NdSb2O4Cl (space group P4/mmm) | BEEF-vdW | magnetic moment 0.38 μB per atom
La6FeCoSn2 (space group I4mm), -3% uniaxial strain along [100] | optB86b-vdW | density of states within about 0.2 eV of the Fermi level 0.670 states/eV per atom
C8H24Ga2N2 (space group P21/c) | vdW-DF3-opt1 | computed band gap 4.78 eV
ordered Mg0.25Hg0.75Te (space group P-43m) | DFT (PBEsol) | longitudinal speed of sound in a polycrystal 2.887 km/s | transverse speed of sound in a polycrystal 1.369 km/s | elastic Debye temperature 141.3 K
β-BeO | WC | hole mass (harmonic mean over directions) 1.189 m_e | median energy of the optical transitions 13.59 eV
Mg2GdPt9 (space group R-3m) | MS-B86bl | density of states within about 0.4 eV of the Fermi level 0.626 states/eV per atom | spin polarisation near the Fermi level 0.80 % | largest spin moment on one atom 6.837 μB
ZnWV (space group P3m1) | MACE-MPA-0 (machine-learned potential) | volume 14.6 Å³ per atom
CdSiP2 chalcopyrite, uniaxial ε_[110] = -2.4%, ε⊥ = 0 | GW (G0W0@r2SCAN) | computed band gap 2.01 eV; vs measured: unstrained CdSiP2 (chalcopyrite, I-42d): band gap = 2.34 eV (single crystal, 300 K, optical absorption edge)